Compound & Symmetry & Method & Remark & Magnetic moment [μB/atom] & measured \\
\hline
BePO3F & P1, triclinic & DFT-r2SCAN & - & 0.00 & - \\
double perovskite WZnBa2O6 & - & DFT-r2SCAN & - & 0.00 & - \\
NaB3C & Pnma, orthorhombic & DFT-r2SCAN & - & 0.00 & - \\
ThCsBrCl4 & P2_1/c, monoclinic & r2SCAN+rVV10 & - & 0.00 & - \\
NiYBa8 & P-3m1, trigonal & DFT-r2SCAN & - & 0.02 & - \\
double perovskite OsBa2LiO6 & - & DFT-PBE & - & 0.00 & - \\
Ba2C2O & P-3m1, trigonal & DFT-PBE & - & 0.00 & - \\
IrEuNaH6 & F-43m, cubic & DFT-r2SCAN & the magnetic order is undecided & 0.78 & - \\
ThGd2O2S3 & I4mm, tetragonal & DFT-r2SCAN & - & 0.00 & - \\
PdMnCl6 & R-3, rhombohedral & r2SCAN+U & - & 0.00 & - \\
MgCd & R-3m & DFT-r2SCAN & - & 0.00 & - \\
NbKB2O6 & Pmn2_1, orthorhombic & DFT-HSE06 & - & 0.00 & - \\
PbF2 & P4/nmm, tetragonal & DFT-HSE06 & - & 0.00 & - \\
SnAg2Cs3As3 & P-62m, hexagonal & r2SCAN+rVV10 & - & 0.00 & - \\
Ba2MnReO6 & Fm-3m & DFT-PBE & - & 0.40 & saturation moment per atom = 0.391 μB \\
CaBe2F6 & C2 & DFT-HSE06 & - & 0.00 & - \\
Co3HfSi2 & P6/mmm, hexagonal & DFT-r2SCAN & - & 0.00 & - \\
Ir4KB4 & P4_2/n, tetragonal & DFT-r2SCAN & - & 0.00 & - \\
U2Ge3Si3 & Pmmm & DFT-r2SCAN & - & 0.00 & - \\
Zr2ZnNaF11 & C2/m, monoclinic & DFT-PBE & - & 0.00 & - \\
VMnCs2F6 & P-6m2, hexagonal & r2SCAN+U & - & 0.00 & - \\
Ti2CoBa2O7 & C2/c, monoclinic & r2SCAN+U & - & 0.00 & - \\
NaOCN & Pnma, orthorhombic & DFT-PBE & - & 0.00 & - \\
Ni2As & Cmc2_1, orthorhombic & DFT-r2SCAN & - & 0.00 & - \\
CuSrRbC4 & Pmm2, orthorhombic & DFT-HSE06 & - & 0.00 & - \\
hexagonal Sb2Te & P-3m1 & r2SCAN+D4 & - & 0.00 & - \\
Al2Ti6CO & Fm-3m, cubic & DFT-r2SCAN & - & 0.00 & - \\
BaMo2P3O12 & Cc, monoclinic & r2SCAN+U & - & 0.00 & - \\
PtK2Cl3F & Amm2, orthorhombic & DFT-r2SCAN & - & 0.00 & - \\
hexagonal Be3N2 & - & DFT-r2SCAN & - & 0.00 & - \\
Ir2OsCo & P-3m1, trigonal & DFT-PBEsol & - & 0.00 & - \\
TaSn2CrO6 & R3, rhombohedral & r2SCAN+rVV10 & - & 0.00 & - \\